When AlCd2Cu5 (space group I4/mmm) is calculated with r2SCAN+SOC, the formation energy is -0.1 eV per atom.
When W2ZrSe4Te2 (space group P3m1) is calculated with r2SCAN meta-GGA, the density of states within about 0.2 eV of the Fermi level is 0.387 states/eV per atom.
We ran TPSS on VPO5 (space group P4/nmm) and found that its onset of strong absorption (10 per μm) is 2.264 eV, its reflectance at 589 nm is 20.25 %, its refractive index at 589 nm is 2.594, its extinction coefficient at 589 nm is 0.307, its refractive index at 193 nm is 1.648 and its extinction coefficient at 193 nm is 1.365.
We ran HSE06 hybrid DFT on cubic perovskite SrFeO3 (space group Pm-3m) (-1% biaxial strain in the (111) plane) and found that its density of states within about 0.2 eV of the Fermi level is 0.067 states/eV per atom, its spin polarisation near the Fermi level is 100 % and its largest spin moment on one atom is 3.664 μB. Experiment gives unstrained SrFeO3 (cubic perovskite, Pm-3m) an ordered moment of 2.7 μB (for Fe, 77 K, stoichiometric, helical order).
When CuPt-ordered In2PAs (space group R3m) is calculated with GGA-PBEsol, the volume is 27 Å³ per atom.
We ran HSE06 hybrid DFT on Sc4SrPbO8 (space group P-31m) and found that its density is 4.313 g/cm³, its mean distance to the nearest neighbour is 2.072 Å, its lattice constant a is 5.759 Å, its lattice constant c is 8.078 Å and its mean distance from the Pb site to its 12 nearest neighbours is 3.187 Å.
We ran GGA-PBEsol on ordered CdSnS1.5Se0.5 (space group R-3m) (same cell size and shape as Pb2Sn2S3Se) (remark: doubtful: the gap is so narrow that the bands may be inverted) and found that its mean electron effective mass is 0.18 electron masses.
We ran AM05 on GaScAg4B2S8 (space group C2) (remark: doubtful) and found that its mean electron effective mass is 1.74 electron masses.
We ran GGA-PBEsol on YKO2 (space group P63/mmc) (P = 10 GPa) and found that its volume is 14 Å³ per atom.
When Co7Mn (space group P-6m2) is calculated with DFT-LDA (remark: doubtful), the bulk modulus is 259 GPa.
We ran r2SCAN+rVV10 on PoBiBr (space group P3m1) and found that its volume is 36 Å³ per atom.
When In2YRbBr6 (space group R3) (biaxially strained by +1.6% in the (10-10) plane) is calculated with r2SCAN+rVV10, the calculated band gap is 3.6 eV.
We ran PET-OMAD-S (machine-learned potential) on V5S4 (space group I4/m) (-0.5% uniaxial strain along [001]) and found that its volume is 14 Å³ per atom. In experiments on unstrained V5S4 (I4/m), the volume is 14.47 Å³/atom (diffraction).
When β-PbO (+0.8% uniaxial deformation along [001]) is calculated with DFT-LDA, the mean electron effective mass is 0.37 electron masses.
When MgBa2F6 (space group I4/mmm) is calculated with GGA-PBEsol, the elastic constant C33 is 83.24 GPa, the elastic constant C44 is 34.78 GPa, the Poisson's ratio (Hill average) is 0.276, the longitudinal speed of sound in a polycrystal is 4.615 km/s, the transverse speed of sound in a polycrystal is 2.568 km/s and the elastic Debye temperature is 347.4 K.
We ran r2SCAN+rVV10 on Mo3VS8 (space group Pmm2) and found that its density of states within about 0.4 eV of the Fermi level is 0.268 states/eV per atom, its shear modulus (Hill average) is 37.74 GPa, its Young's modulus (Hill average) is 92.97 GPa and its Poisson's ratio (Hill average) is 0.232.
When BaBiCuTe3 (space group Cmcm) is calculated with B3PW91 (remark: doubtful: the step to a band edge, which was taken from another method's bands, may not hold here), the calculated band gap is 1.8 eV.
We ran B3PW91 on ordered MnClBr0.5I0.5 (space group Cm) (magnetic ordering: UUD) and found that its largest spin moment on one atom is 4.555 μB and its energy relative to the parallel start is -1.347 meV per Mn atom.
We ran PET-OMat-S (machine-learned potential) on Sc3Se2S2 (space group C2/m) (-2% uniaxial strain along [010]) and found that its volume is 22 Å³ per atom.
When Sn5SSe3Te (space group I4mm) is calculated with GGA-PBEsol, the volume is 27 Å³ per atom.
When SnFeBiSrO6 (space group R3) (same cell size and shape as SrBiFeTiO6) is calculated with HSE06 hybrid DFT, the shear modulus (Hill average) is 76.29 GPa, the Young's modulus (Hill average) is 199.7 GPa, the elastic constant C11 is 299.7 GPa, the elastic constant C12 is 161.7 GPa, the elastic constant C13 is 104.8 GPa and the elastic constant C33 is 247.8 GPa.
When Al5N2As3 (space group R3m) is calculated with PET-OMat-S (machine-learned potential), the bulk modulus is 86 GPa.
We ran HSE06 hybrid DFT on W3VTi2 (space group P4/mmm) and found that its volume is 15 Å³ per atom.
When Sn2Rh3Ba (space group P6/mmm) (biaxially strained by -3% in the (11-20) plane) is calculated with DFT-LDA (remark: doubtful), the density of states within about 0.2 eV of the Fermi level is 0.323 states/eV per atom.